Simulation summary

When super-Cmcm indium antimonide (+2.4% axial strain in the [100] direction) is calculated with optPBE-vdW, the volume is 30.7 A^3/atom. Measurements on unstrained InSb (F-43m) find a volume of 33.98 Å³/atom (diffraction). When Be$_2$Li$_3$NaS$_4$ (Cm) (under 8 GPa) is calculated with HSE06, the volume is 13.7 A^3/atom. We ran PBEsol on Mo4GaGeC2 (P-6m2) and found that its volume is 13.0 A^3/atom. When BiNbO4 (I41/a) is calculated with PBEsol, the volume is 13.2 A^3/atom. Measurements on BiNbO4 (P-1) find a volume of 13.55 Å³/atom (diffraction). We ran WC on LiIrSe2 (R-3m) ((11-20) biaxial strain, ε = -1.5%) and found that its volume is 17.9 A^3/atom. We ran SevenNet-l3i5 (machine-learned potential) on O$_8$Pb$_2$Ti$_3$ (C2/m) and found that its volume is 14.2 A^3/atom. We ran r²SCAN+rVV10 on AgAu$_3$Cu$_2$ (P4/mmm) and found that its volume is 15.2 A^3/atom. When In$_2$Mg$_6$Pd (P$\bar{6}$2m) is calculated with MACE-MPA-0 (machine-learned potential), the volume is 21.6 A^3/atom. When IrNiCu (I4mm) (at 10 GPa) is calculated with r2SCAN, the volume is 11.7 A^3/atom. When AlGa$_2$N$_4$Sc (Cmmm) ((010) plane strained biaxially by +2%) is calculated with PBEsol, the volume is 9.8 A^3/atom. When tetragonal scheelite BiVO4 (I41/a) is calculated with r2SCAN, the volume is 12.7 A^3/atom. Measurements on BiVO4 (Pbcn) find a volume of 13.46 Å³/atom (diffraction). When 4H-Ag (P63/mmc) (+1.2% uniaxial strain along [11-20]) is calculated with PBEsol, the volume is 16.7 A^3/atom. When unstrained Ag (P63/mmc) is measured, the volume is 18.04 Å³/atom (diffraction).